Relaxed structures from a DFT study of Mn on B's site in BN (P63/mmc)

They can include metastable forms and reference structures, such as a clean host or a free molecule. Learned potentials proposed many of the starting structures, and made any amorphous part.

A periodic cell (B99MnN100, charge +1, atomic moments summing to 2.8 μB), relaxed in r2SCAN+rVV10:
200
Lattice="12.5026 0 0 6.2513 10.8276 0 0 0 13.0573" pbc="T T T"
N 3.766 0.719 1.58
N 6.248 0.722 1.587
N 8.73 0.719 1.572
B 5.009 1.447 1.588
B 7.487 1.448 1.585
B 2.538 1.45 1.64
B 9.959 1.451 1.63
N 2.505 2.892 1.64
N 5.001 2.889 1.608
N 7.495 2.89 1.608
N 9.991 2.893 1.638
B 3.759 3.616 1.612
B 6.248 3.613 1.613
B 8.737 3.616 1.613
B 11.224 3.641 1.636
B 13.775 3.641 1.637
N 3.751 5.055 1.605
N 6.248 5.053 1.622
N 8.745 5.056 1.608
N 11.242 5.071 1.574
N 13.756 5.071 1.574
B 5 5.774 1.609
B 7.495 5.774 1.612
B 9.99 5.783 1.585
B 12.499 5.785 1.576
B 15.008 5.783 1.582
N 4.998 7.215 1.603
N 7.499 7.215 1.607
N 9.999 7.219 1.588
N 12.499 7.222 1.587
N 14.999 7.219 1.582
B 6.248 7.928 1.61
B 8.752 7.929 1.586
B 11.249 7.941 1.586
B 13.749 7.941 1.583
B 16.248 7.929 1.58
N 6.249 9.376 1.636
N 8.761 9.369 1.578
N 11.252 9.382 1.591
N 13.747 9.383 1.586
N 16.238 9.37 1.568
B 7.514 10.068 1.637
B 10.009 10.1 1.581
B 12.499 10.105 1.586
B 14.991 10.101 1.573
B 17.486 10.068 1.628
N 1.339 0.669 1.769
N 11.158 0.669 1.752
N 12.5 2.994 1.766
Mn 12.495 1.442 2.626
N 12.503 1.444 4.834
B 3.76 0.719 4.933
B 6.251 0.72 4.903
B 8.743 0.719 4.931
N 5.002 1.444 4.909
N 7.501 1.444 4.908
B 5.003 2.888 4.912
B 7.5 2.888 4.912
N 3.75 3.61 4.92
N 6.251 3.609 4.901
N 8.752 3.61 4.92
B 3.752 5.055 4.911
B 6.252 5.053 4.902
B 8.751 5.055 4.912
B 11.251 5.063 4.931
B 13.754 5.063 4.931
N 5.001 5.776 4.901
N 7.502 5.776 4.901
N 10.002 5.776 4.909
N 12.503 5.777 4.913
N 15.003 5.776 4.908
B 5 7.218 4.911
B 7.503 7.218 4.912
B 10.004 7.22 4.903
B 12.503 7.222 4.897
B 15.001 7.22 4.902
N 6.251 7.941 4.92
N 8.753 7.94 4.909
N 11.253 7.941 4.892
N 13.753 7.941 4.89
N 16.252 7.94 4.907
B 8.76 9.379 4.932
B 11.255 9.383 4.898
B 13.75 9.383 4.897
B 16.245 9.379 4.93
N 10.003 10.106 4.915
N 12.503 10.106 4.892
N 15.002 10.106 4.913
B 1.277 0.707 4.963
B 11.226 0.707 4.963
N 2.503 1.444 4.958
N 10 1.444 4.956
B 2.507 2.892 4.953
B 9.995 2.892 4.952
B 12.503 2.918 4.963
N 11.251 3.612 4.956
N 13.754 3.612 4.957
B 6.252 9.377 4.952
N 7.503 10.104 4.957
N 17.502 10.104 4.956
N 1.25 0.722 8.161
N 3.751 0.722 8.165
N 6.251 0.722 8.161
N 8.752 0.722 8.163
N 11.253 0.722 8.161
B 2.502 1.444 8.17
B 5.001 1.444 8.166
B 7.501 1.444 8.165
B 10.001 1.444 8.169
B 12.502 1.444 8.172
N 2.501 2.887 8.167
N 5.001 2.887 8.164
N 7.502 2.887 8.163
N 10.002 2.887 8.166
N 12.503 2.887 8.161
B 3.752 3.61 8.168
B 6.251 3.609 8.165
B 8.751 3.61 8.168
B 11.251 3.61 8.169
B 13.754 3.61 8.169
N 3.751 5.053 8.162
N 6.251 5.053 8.161
N 8.752 5.053 8.163
N 11.252 5.053 8.163
N 13.753 5.053 8.163
B 5.001 5.774 8.164
B 7.501 5.774 8.164
B 10.001 5.775 8.165
B 12.503 5.775 8.164
B 15.004 5.775 8.164
N 5.001 7.218 8.162
N 7.501 7.218 8.163
N 10.002 7.218 8.16
N 12.503 7.218 8.158
N 15.003 7.218 8.159
B 6.251 7.939 8.167
B 8.752 7.939 8.165
B 11.252 7.94 8.161
B 13.753 7.94 8.16
B 16.253 7.939 8.164
N 6.251 9.384 8.166
N 8.752 9.384 8.164
N 11.252 9.384 8.158
N 13.753 9.384 8.158
N 16.253 9.384 8.162
B 7.502 10.104 8.169
B 10.002 10.105 8.165
B 12.502 10.106 8.161
B 15.002 10.105 8.164
B 17.503 10.104 8.169
B 1.249 0.722 11.436
B 3.751 0.721 11.422
B 6.251 0.721 11.411
B 8.751 0.721 11.419
B 11.253 0.722 11.434
N 2.5 1.443 11.437
N 5.001 1.443 11.418
N 7.501 1.443 11.416
N 10.002 1.443 11.435
N 12.502 1.443 11.435
B 2.5 2.886 11.429
B 5.001 2.886 11.418
B 7.501 2.886 11.417
B 10.002 2.886 11.429
B 12.502 2.885 11.435
N 3.75 3.608 11.425
N 6.251 3.608 11.419
N 8.752 3.608 11.425
N 11.252 3.608 11.435
N 13.752 3.608 11.435
B 3.751 5.052 11.417
B 6.251 5.052 11.416
B 8.751 5.052 11.418
B 11.252 5.052 11.42
B 13.753 5.052 11.419
N 5.001 5.774 11.418
N 7.501 5.774 11.419
N 10.002 5.774 11.418
N 12.502 5.774 11.416
N 15.003 5.774 11.415
B 5.001 7.217 11.416
B 7.501 7.217 11.418
B 10.002 7.218 11.412
B 12.502 7.218 11.407
B 15.003 7.218 11.409
N 6.251 7.939 11.424
N 8.752 7.939 11.418
N 11.252 7.939 11.409
N 13.752 7.939 11.407
N 16.253 7.939 11.415
B 6.251 9.383 11.428
B 8.752 9.383 11.421
B 11.252 9.383 11.409
B 13.752 9.383 11.407
B 16.253 9.383 11.418
N 7.501 10.105 11.436
N 10.002 10.105 11.418
N 12.502 10.105 11.409
N 15.003 10.105 11.415
N 17.503 10.105 11.434

A periodic cell (B47MnN48, charge +1, net moment 3 μB), relaxed in HSE06 with forces of up to 0.13 eV/Å left:
96
Lattice="3.7508 -6.4965 6.5286 -7.5016 0 6.5286 -5.001 -8.662 0" pbc="T T T"
N -2.514 -1.453 1.549
B -3.733 -9.424 1.636
B -2.456 -7.214 1.64
N -2.495 -5.772 1.632
B -3.729 -5.022 1.625
B -1.241 -5.05 1.606
N -3.751 -3.594 1.555
N -1.25 -3.61 1.589
B -2.499 -2.889 1.555
B 0.003 -2.898 1.604
N 0 -1.451 1.627
B -1.266 -0.757 1.613
N -6.348 -7.991 1.726
N -5.006 -5.665 1.747
N -3.655 -7.996 1.76
Mn -5.011 -7.22 2.577
N -5.001 -7.219 4.797
B -3.749 -12.273 4.898
N -2.499 -11.55 4.902
N -5.001 -11.549 4.904
B -7.51 -10.109 4.911
B -5.001 -10.113 4.924
B -2.492 -10.112 4.91
N -8.753 -9.384 4.898
N -6.252 -9.384 4.926
N -3.749 -9.386 4.926
N -1.248 -9.385 4.891
B -6.279 -7.954 4.927
B -3.723 -7.955 4.923
B -8.762 -7.943 4.911
B -1.24 -7.945 4.9
N -7.504 -7.218 4.927
N -2.497 -7.218 4.922
N 0.002 -7.218 4.882
B -7.508 -5.77 4.923
B -2.494 -5.771 4.92
B 0.003 -5.775 4.889
B -5.002 -5.744 4.926
N -3.75 -5.05 4.926
N -1.25 -5.052 4.898
N 1.251 -5.052 4.891
N -6.251 -5.05 4.926
B -6.254 -3.598 4.907
B -3.752 -3.6 4.911
B -1.251 -3.609 4.902
N -5.001 -2.886 4.897
N -2.501 -2.886 4.901
B -5.005 -1.441 4.891
N -6.258 -12.269 8.137
B -7.505 -11.55 8.136
B -5.015 -11.542 8.143
N -9.988 -10.123 8.113
N -7.498 -10.108 8.131
N -5.006 -10.102 8.133
N -2.513 -10.083 8.101
B -8.741 -9.391 8.12
B -6.252 -9.381 8.132
B -3.764 -9.371 8.116
B -1.256 -9.372 8.093
N -8.73 -7.945 8.114
N -6.246 -7.938 8.121
N -3.757 -7.933 8.115
N -1.259 -7.935 8.097
B -7.488 -7.216 8.123
B -5.002 -7.213 8.134
B -2.508 -7.213 8.115
B -0.012 -7.22 8.089
N -7.499 -5.774 8.134
N -5.005 -5.773 8.131
N -2.51 -5.774 8.125
N -0.027 -5.777 8.099
B -6.252 -5.052 8.138
B -3.755 -5.054 8.135
B -1.269 -5.048 8.119
N -6.25 -3.612 8.136
N -3.75 -3.615 8.133
B -4.995 -2.901 8.126
B -3.8 -13.708 8.153
N -3.762 -12.266 8.165
B -2.531 -11.512 8.161
B -7.505 -14.436 11.418
N -8.752 -13.715 11.414
N -6.252 -13.715 11.429
B -8.75 -12.275 11.42
B -6.253 -12.272 11.424
N -7.501 -11.55 11.419
N -5 -11.55 11.428
B -7.497 -10.108 11.412
B -5.001 -10.104 11.415
N -6.249 -9.384 11.404
N -3.751 -9.382 11.417
B -6.248 -7.94 11.405
B -3.752 -7.938 11.411
N -5 -7.218 11.409
N -2.501 -7.217 11.417
B -4.999 -5.774 11.413

A periodic cell (B47MnN48, net moment 4 μB), relaxed in HSE06 with forces of up to 0.19 eV/Å left:
96
Lattice="3.7508 -6.4965 6.5286 -7.5016 0 6.5286 -5.001 -8.662 0" pbc="T T T"
N -3.748 -3.584 1.508
B -2.505 -2.887 1.515
N -2.532 -1.466 1.501
B -3.736 -9.404 1.637
B -2.451 -7.212 1.637
N -2.484 -5.763 1.621
B -3.737 -5.011 1.607
B -1.24 -5.045 1.594
N -1.247 -3.605 1.567
B 0.001 -2.882 1.597
N -0.005 -1.444 1.627
B -1.297 -0.745 1.608
N -6.39 -8.025 1.737
N -4.981 -5.64 1.733
N -3.628 -7.989 1.762
Mn -4.983 -7.213 2.658
B -3.749 -12.274 4.898
N -2.5 -11.55 4.896
N -5.001 -11.549 4.909
B -7.508 -10.108 4.916
B -5.002 -10.111 4.943
B -2.494 -10.112 4.914
N -8.753 -9.384 4.896
N -1.249 -9.384 4.886
B -8.761 -7.942 4.913
B -1.242 -7.943 4.903
N -5.002 -7.218 4.904
N 0.002 -7.218 4.873
B -7.508 -5.773 4.936
B -2.495 -5.771 4.939
B 0.003 -5.774 4.887
N -1.25 -5.052 4.901
N 1.251 -5.053 4.882
N -6.253 -5.05 4.946
B -6.253 -3.601 4.906
B -3.752 -3.603 4.917
B -1.25 -3.609 4.904
N -5.001 -2.886 4.894
N -2.501 -2.887 4.902
B -5.005 -1.441 4.884
N -6.253 -9.386 4.958
N -3.749 -9.386 4.951
B -6.275 -7.953 4.968
B -3.728 -7.953 4.971
N -7.506 -7.219 4.951
N -2.497 -7.218 4.951
B -5.001 -5.748 4.971
N -3.749 -5.05 4.959
N -6.256 -12.274 8.135
B -7.498 -11.551 8.136
B -5 -11.555 8.147
N -9.985 -10.121 8.102
N -7.496 -10.109 8.132
N -5.003 -10.108 8.137
N -2.517 -10.083 8.078
B -8.741 -9.386 8.114
B -6.248 -9.388 8.136
B -3.76 -9.375 8.11
B -1.258 -9.376 8.06
N -8.713 -7.941 8.102
N -6.24 -7.943 8.129
N -3.761 -7.934 8.116
N -1.271 -7.938 8.07
B -7.48 -7.215 8.122
B -5.002 -7.213 8.14
B -2.512 -7.215 8.106
B -0.022 -7.224 8.053
N -7.493 -5.772 8.134
N -5.007 -5.772 8.139
N -2.523 -5.775 8.121
N -0.052 -5.783 8.066
B -3.76 -5.05 8.138
B -1.277 -5.055 8.105
B -6.252 -5.046 8.141
N -6.249 -3.607 8.136
N -3.747 -3.611 8.134
B -4.994 -2.894 8.123
B -3.797 -13.743 8.153
N -3.756 -12.278 8.174
B -2.506 -11.526 8.155
B -7.506 -14.436 11.411
N -8.752 -13.715 11.403
N -6.253 -13.715 11.422
B -8.751 -12.274 11.416
B -6.253 -12.272 11.419
N -7.501 -11.55 11.407
N -5 -11.549 11.427
B -7.499 -10.108 11.403
B -5.001 -10.105 11.408
N -6.25 -9.384 11.389
N -3.751 -9.383 11.408
B -6.249 -7.941 11.396
B -3.752 -7.938 11.402
N -5.001 -7.218 11.394
N -2.501 -7.218 11.404
B -4.999 -5.774 11.41

A periodic cell (B47MnN48, charge -1, net moment 5 μB), relaxed in HSE06:
96
Lattice="3.7508 -6.4965 6.5286 -7.5016 0 6.5286 -5.001 -8.662 0" pbc="T T T"
N -3.75 -3.58 1.506
B -2.508 -2.885 1.506
N -2.526 -1.463 1.475
B -1.283 -0.725 1.53
B -3.709 -9.402 1.605
N -6.378 -8.003 1.58
B -2.469 -7.244 1.65
B -1.261 -5.055 1.61
N -1.252 -3.609 1.564
B -0.003 -2.881 1.577
N 0.001 -1.451 1.575
N -3.61 -8.026 1.748
N -2.498 -5.773 1.662
B -3.766 -5.019 1.662
N -5.012 -5.603 1.842
Mn -5.053 -7.28 2.767
B -3.748 -12.273 4.899
N -5 -11.55 4.908
N -2.499 -11.55 4.897
B -7.505 -10.107 4.912
B -5 -10.111 4.949
B -2.496 -10.11 4.919
N -8.751 -9.383 4.891
N -1.249 -9.383 4.885
B -8.759 -7.939 4.92
B -1.244 -7.941 4.899
N 0.002 -7.217 4.866
B -2.496 -5.772 4.938
B 0.003 -5.773 4.882
N -1.249 -5.051 4.897
N 1.251 -5.052 4.878
B -6.252 -3.604 4.913
B -3.751 -3.605 4.912
B -1.249 -3.608 4.899
N -5.001 -2.886 4.891
N -2.5 -2.887 4.895
B -5.002 -1.441 4.882
N -6.252 -9.388 4.964
N -3.749 -9.388 4.966
B -6.269 -7.948 4.988
B -3.732 -7.95 4.981
N -7.506 -7.216 4.968
N -5.001 -7.218 4.986
N -2.495 -7.217 4.956
B -7.507 -5.771 4.953
B -5.001 -5.753 4.984
N -6.254 -5.049 4.974
N -3.747 -5.049 4.967
B -0.013 -7.217 8.035
N -0.051 -5.775 8.047
B -3.784 -13.732 8.093
N -6.256 -12.272 8.13
B -7.497 -11.554 8.131
B -4.997 -11.551 8.138
N -9.966 -10.147 8.062
N -7.489 -10.114 8.124
N -5.003 -10.101 8.137
N -2.525 -10.059 8.06
B -8.736 -9.393 8.092
B -6.245 -9.387 8.136
B -3.761 -9.363 8.102
B -1.257 -9.371 8.053
N -8.702 -7.95 8.087
N -6.236 -7.942 8.137
N -3.76 -7.923 8.124
N -1.265 -7.93 8.064
B -7.481 -7.22 8.123
B -5.002 -7.209 8.148
B -2.507 -7.214 8.108
N -7.5 -5.776 8.142
N -2.519 -5.775 8.131
B -3.758 -5.057 8.145
B -1.273 -5.053 8.104
B -6.261 -5.048 8.145
N -6.249 -3.613 8.128
N -3.742 -3.623 8.132
B -4.989 -2.906 8.105
N -3.762 -12.262 8.155
B -2.5 -11.504 8.183
N -5.01 -5.77 8.151
B -7.504 -14.435 11.421
N -8.75 -13.714 11.404
N -6.252 -13.713 11.425
B -8.75 -12.274 11.424
B -6.253 -12.271 11.428
N -7.501 -11.549 11.411
N -5.001 -11.547 11.437
B -7.5 -10.107 11.406
B -5 -10.104 11.412
N -6.25 -9.383 11.388
N -3.749 -9.382 11.409
B -6.248 -7.939 11.393
B -3.751 -7.937 11.403
N -5 -7.217 11.391
N -2.5 -7.218 11.402
B -4.997 -5.772 11.417

A periodic cell (B47MnN48, charge -2, net moment 4 μB), relaxed in HSE06 with forces of up to 0.10 eV/Å left:
96
Lattice="3.7508 -6.4965 6.5286 -7.5016 0 6.5286 -5.001 -8.662 0" pbc="T T T"
N -3.633 -8.008 1.248
N -1.244 -3.614 1.549
B -2.5 -2.888 1.463
N -2.518 -1.465 1.457
N -2.49 -5.777 1.55
B -1.253 -5.062 1.572
B -3.76 -5.022 1.633
B 0.005 -2.881 1.573
N 0.008 -1.452 1.552
B -1.281 -0.731 1.636
N -6.382 -8.043 1.942
N -4.978 -5.61 1.944
Mn -4.72 -7.381 2.747
B -3.747 -7.946 4.604
B -3.75 -12.273 4.949
N -2.5 -11.557 4.935
B -7.5 -10.102 4.923
B -2.514 -10.109 4.913
N -8.755 -9.382 4.894
N -3.751 -9.408 4.915
N -1.254 -9.382 4.862
B -8.761 -7.936 4.911
B -6.267 -7.936 4.94
B -1.256 -7.928 4.886
N -5.026 -7.203 4.909
N -2.48 -7.206 4.892
N 0.007 -7.214 4.898
B -7.512 -5.769 4.939
B -5.012 -5.763 4.937
B -2.493 -5.785 4.933
B 0.003 -5.773 4.927
N 1.253 -5.054 4.924
N -3.751 -5.049 4.948
N -1.245 -5.049 4.945
B -6.257 -3.604 4.91
B -3.751 -3.612 4.918
B -1.248 -3.61 4.948
N -5.003 -2.886 4.892
N -2.501 -2.886 4.924
B -5.003 -1.442 4.879
N -5.002 -11.556 4.967
B -4.988 -10.107 4.955
N -6.254 -9.385 4.958
N -7.517 -7.211 4.962
N -6.264 -5.041 4.964
N 0.01 -10.081 7.98
B -11.21 -9.387 7.997
B -1.249 -9.379 8.028
N -1.258 -7.937 8.033
B -9.976 -7.253 7.995
B -0.005 -7.222 8.034
N -9.965 -10.142 8.112
N -2.51 -10.076 8.088
B -8.731 -9.397 8.133
B -3.747 -9.375 8.105
N -8.703 -7.956 8.113
N -3.75 -7.933 8.108
B -7.479 -7.227 8.147
B -4.99 -7.219 8.139
B -2.5 -7.22 8.073
N -7.49 -5.782 8.138
N -2.507 -5.779 8.112
N -0.031 -5.782 8.094
B -6.25 -5.053 8.146
B -3.748 -5.062 8.146
B -1.256 -5.061 8.121
N -6.24 -3.615 8.137
B -4.982 -2.904 8.15
N -6.242 -12.279 8.173
B -7.484 -11.56 8.173
B -4.976 -11.564 8.205
N -7.48 -10.119 8.174
N -4.99 -10.112 8.167
B -6.233 -9.394 8.166
N -6.229 -7.948 8.162
N -5 -5.777 8.152
N -3.733 -3.626 8.168
B -3.759 -13.752 8.29
N -3.741 -12.277 8.295
B -2.472 -11.523 8.287
B -7.507 -14.434 11.439
N -8.754 -13.715 11.41
N -6.256 -13.711 11.409
B -8.756 -12.275 11.439
B -6.26 -12.268 11.421
N -7.507 -11.547 11.41
N -5.01 -11.543 11.428
B -7.513 -10.101 11.403
B -5.008 -10.101 11.411
N -6.255 -9.38 11.393
N -3.755 -9.379 11.409
B -6.251 -7.935 11.415
B -3.751 -7.936 11.405
N -4.999 -7.216 11.407
N -2.501 -7.219 11.39
B -4.999 -5.772 11.434

A periodic cell (B47MnN48, charge +4), relaxed in HSE06:
96
Lattice="3.7508 -6.4965 6.5286 -7.5016 0 6.5286 -5.001 -8.662 0" pbc="T T T"
B -1.233 -5.049 1.609
N -3.75 -3.597 1.597
N -1.248 -3.612 1.597
B -2.495 -2.891 1.587
B 0.005 -2.904 1.603
N -2.51 -1.452 1.586
N 0.001 -1.453 1.631
B -1.262 -0.777 1.643
B -3.736 -9.445 1.661
B -2.44 -7.205 1.673
N -2.496 -5.774 1.651
B -3.712 -5.012 1.66
N -6.327 -7.981 1.788
N -3.675 -7.986 1.82
N -5.006 -5.688 1.798
Mn -5.006 -7.216 2.542
N -5 -7.219 4.53
B -6.29 -7.964 4.799
B -3.711 -7.964 4.801
B -5.001 -5.728 4.794
B -3.751 -12.271 4.915
N -2.497 -11.551 4.924
N -4.999 -11.549 4.905
B -7.509 -10.11 4.903
B -5 -10.114 4.883
B -2.493 -10.111 4.91
N -8.753 -9.384 4.903
N -6.25 -9.384 4.868
N -3.748 -9.385 4.871
N -1.248 -9.385 4.912
B -8.761 -7.946 4.9
B -1.241 -7.944 4.908
N -7.502 -7.218 4.864
N -2.498 -7.218 4.871
N 0.002 -7.219 4.917
B -7.508 -5.77 4.874
B -2.494 -5.769 4.882
B 0 -5.775 4.914
N -3.751 -5.05 4.864
N -1.248 -5.051 4.904
N 1.251 -5.053 4.924
N -6.252 -5.05 4.858
B -6.252 -3.599 4.899
B -3.752 -3.6 4.901
B -1.25 -3.608 4.907
N -5.002 -2.885 4.901
N -2.501 -2.885 4.909
B -5.003 -1.444 4.907
N -6.261 -12.268 8.126
N -3.765 -12.264 8.146
B -7.508 -11.548 8.134
B -5.024 -11.536 8.119
N -9.991 -10.12 8.141
N -7.501 -10.106 8.133
N -5.009 -10.1 8.117
N -2.514 -10.089 8.115
B -8.739 -9.389 8.14
B -6.255 -9.379 8.126
B -3.769 -9.369 8.112
B -1.255 -9.371 8.119
N -8.733 -7.943 8.142
N -6.248 -7.938 8.123
N -3.758 -7.933 8.113
N -1.257 -7.936 8.115
B -7.486 -7.213 8.132
B -5.003 -7.213 8.134
B -2.509 -7.214 8.121
B -0.013 -7.218 8.118
N -7.499 -5.775 8.134
N -5.003 -5.774 8.135
N -2.509 -5.774 8.126
N -0.021 -5.773 8.12
B -6.249 -5.056 8.138
B -3.755 -5.053 8.138
B -1.269 -5.045 8.121
N -6.25 -3.615 8.138
N -3.752 -3.614 8.141
B -4.997 -2.904 8.139
B -3.812 -13.695 8.168
B -2.55 -11.507 8.168
B -7.505 -14.437 11.439
N -8.752 -13.716 11.445
N -6.253 -13.716 11.439
B -8.751 -12.275 11.441
B -6.252 -12.272 11.431
N -7.5 -11.551 11.441
N -5.001 -11.549 11.425
B -7.5 -10.108 11.437
B -5.001 -10.105 11.432
N -6.251 -9.384 11.438
N -3.752 -9.382 11.44
B -6.251 -7.94 11.444
B -3.753 -7.939 11.444
N -2.502 -7.217 11.445
B -5.001 -5.774 11.447
N -5.001 -7.217 11.453

A periodic cell (B47MnN48, charge -4), relaxed in HSE06 with forces of up to 0.34 eV/Å left:
96
Lattice="3.7508 -6.4965 6.5286 -7.5016 0 6.5286 -5.001 -8.662 0" pbc="T T T"
N -3.75 -3.586 1.514
B -2.51 -2.879 1.534
N -2.519 -1.451 1.522
B -1.268 -5.059 1.607
B -3.789 -5.049 1.646
N -1.254 -3.609 1.585
B -0.007 -2.869 1.621
B -3.734 -9.356 1.709
B -2.515 -7.249 1.69
N -2.497 -5.772 1.656
N -0.003 -1.451 1.686
B -1.273 -0.69 1.698
N -3.67 -7.987 1.846
N -5.004 -5.686 1.769
N -6.342 -7.988 1.877
Mn -4.999 -7.178 3.166
B -6.209 -7.923 4.692
B -3.794 -7.924 4.677
B -5.001 -5.807 4.716
B -3.746 -12.278 4.917
N -4.992 -11.568 4.93
N -2.499 -11.561 4.902
B -7.478 -10.106 4.901
B -4.999 -10.113 4.91
B -2.522 -10.106 4.89
N -8.749 -9.385 4.875
N -6.248 -9.412 4.905
N -3.749 -9.416 4.891
N -1.253 -9.384 4.856
B -8.74 -7.928 4.892
B -1.264 -7.926 4.87
N -7.527 -7.205 4.888
N -2.476 -7.208 4.877
N 0.008 -7.215 4.876
B -7.508 -5.772 4.913
B -2.495 -5.775 4.91
B 0.007 -5.774 4.904
N -1.232 -5.052 4.922
N 1.26 -5.059 4.903
N -6.28 -5.032 4.928
N -3.724 -5.037 4.933
B -6.257 -3.623 4.917
B -3.739 -3.627 4.917
B -1.243 -3.613 4.923
N -5 -2.885 4.895
N -2.49 -2.893 4.918
B -4.989 -1.449 4.885
N -5.001 -7.217 5.129
N -6.254 -12.273 8.12
B -7.496 -11.554 8.109
B -4.982 -11.561 8.14
N -9.984 -10.127 8.106
N -7.491 -10.113 8.109
N -5.001 -10.107 8.11
N -2.516 -10.076 8.069
B -8.746 -9.389 8.1
B -6.243 -9.387 8.092
B -3.753 -9.374 8.074
B -1.256 -9.38 8.053
N -8.725 -7.95 8.088
N -6.246 -7.943 8.099
N -3.759 -7.93 8.086
N -1.266 -7.933 8.054
B -7.498 -7.224 8.09
B -5.005 -7.215 8.067
B -2.509 -7.216 8.065
B -0.009 -7.217 8.055
N -7.498 -5.777 8.124
N -5.005 -5.773 8.107
N -2.513 -5.773 8.09
N -0.03 -5.776 8.066
B -6.257 -5.051 8.108
B -3.757 -5.054 8.091
B -1.256 -5.058 8.085
N -6.25 -3.611 8.133
N -3.748 -3.615 8.112
B -4.998 -2.888 8.112
B -3.741 -13.744 8.227
N -3.757 -12.267 8.204
B -2.467 -11.542 8.192
B -7.5 -14.437 11.442
N -8.751 -13.719 11.418
N -6.261 -13.708 11.423
B -8.757 -12.275 11.441
B -6.262 -12.267 11.429
N -7.512 -11.545 11.411
N -5.021 -11.538 11.44
B -7.518 -10.099 11.402
B -5.01 -10.101 11.43
N -6.259 -9.378 11.399
N -3.763 -9.376 11.434
B -6.254 -7.936 11.41
B -3.749 -7.94 11.428
N -4.999 -7.218 11.415
N -2.5 -7.218 11.419
B -4.996 -5.776 11.438

A periodic cell (B47MnN48, charge -4, net moment 2 μB), relaxed in HSE06 with forces of up to 0.16 eV/Å left:
96
Lattice="3.7508 -6.4965 6.5286 -7.5016 0 6.5286 -5.001 -8.662 0" pbc="T T T"
N -3.75 -3.584 1.513
B -2.509 -2.885 1.528
N -2.527 -1.459 1.512
B -2.493 -7.248 1.638
N -2.493 -5.771 1.629
B -1.261 -5.058 1.595
B -3.781 -5.041 1.625
N -1.25 -3.608 1.571
B -0.004 -2.871 1.604
N -0.001 -1.448 1.647
B -1.281 -0.705 1.646
B -3.723 -9.371 1.653
N -3.645 -7.998 1.747
N -5.006 -5.662 1.742
N -6.366 -7.999 1.784
Mn -4.998 -7.216 3.09
B -6.21 -7.915 4.761
B -3.79 -7.919 4.766
B -5.002 -5.817 4.754
B -3.746 -12.277 4.914
N -4.992 -11.566 4.932
N -2.499 -11.558 4.905
B -7.479 -10.105 4.911
B -5 -10.113 4.944
B -2.521 -10.105 4.909
N -8.75 -9.384 4.883
N -6.248 -9.406 4.929
N -3.751 -9.408 4.926
N -1.254 -9.383 4.871
B -8.743 -7.927 4.91
B -1.262 -7.926 4.889
N -7.526 -7.203 4.922
N -2.478 -7.207 4.915
N 0.008 -7.216 4.885
B -7.51 -5.769 4.938
B -2.494 -5.772 4.938
B 0.007 -5.774 4.911
N -1.232 -5.051 4.928
N 1.259 -5.059 4.902
N -6.276 -5.037 4.933
N -3.728 -5.042 4.931
B -6.257 -3.624 4.91
B -3.74 -3.627 4.912
B -1.242 -3.613 4.921
N -5 -2.887 4.885
N -2.491 -2.892 4.918
B -4.99 -1.448 4.881
N -4.999 -7.215 5.239
B -5.003 -7.211 8.014
N -6.256 -12.272 8.123
B -7.496 -11.551 8.117
B -4.989 -11.554 8.14
N -9.974 -10.135 8.093
N -7.488 -10.113 8.121
N -5.002 -10.102 8.125
N -2.519 -10.072 8.078
B -8.739 -9.39 8.101
B -6.244 -9.381 8.109
B -3.755 -9.367 8.086
B -1.258 -9.378 8.065
N -8.71 -7.951 8.087
N -6.242 -7.943 8.097
N -3.756 -7.93 8.089
N -1.268 -7.934 8.069
B -7.486 -7.223 8.088
B -2.512 -7.217 8.077
B -0.015 -7.22 8.059
N -7.496 -5.774 8.118
N -5.009 -5.766 8.101
N -2.519 -5.774 8.101
N -0.046 -5.779 8.065
B -3.764 -5.055 8.104
B -1.269 -5.056 8.092
B -6.255 -5.046 8.107
N -6.25 -3.607 8.128
N -3.744 -3.616 8.121
B -4.992 -2.895 8.11
B -3.763 -13.743 8.184
N -3.762 -12.266 8.185
B -2.479 -11.532 8.178
B -7.5 -14.437 11.445
N -8.751 -13.718 11.418
N -6.261 -13.709 11.432
B -8.758 -12.275 11.442
B -6.262 -12.266 11.433
N -7.512 -11.545 11.414
N -5.022 -11.537 11.447
B -7.517 -10.099 11.406
B -5.01 -10.101 11.427
N -6.259 -9.378 11.399
N -3.76 -9.379 11.425
B -6.252 -7.936 11.408
B -3.748 -7.941 11.415
N -4.998 -7.218 11.41
N -2.499 -7.22 11.412
B -4.996 -5.776 11.436
